{"formula": "cubic zirconium oxide", "xc": "r²SCAN+SOC", "cell volume per atom [Å³/atom]": 11, "measured": "volume = 11.34 Å³/atom (diffraction)"}
{"formula": "MgCu2SiO4", "sg": "P-3m1", "xc": "GGA-PBEsol", "cell volume per atom [Å³/atom]": 11}
{"formula": "Hf2BiKO6", "sg": "Pmm2", "case": "[010] axis strained uniaxially by -3%", "xc": "r2SCAN meta-GGA", "cell volume per atom [Å³/atom]": 14}
{"formula": "Co2PtNiSi4", "sg": "Pm", "xc": "GFN1-xTB (tight binding)", "remark": "doubtful: it relaxed to a cell whose proportions differ from the given one's by over 8%", "cell volume per atom [Å³/atom]": 14}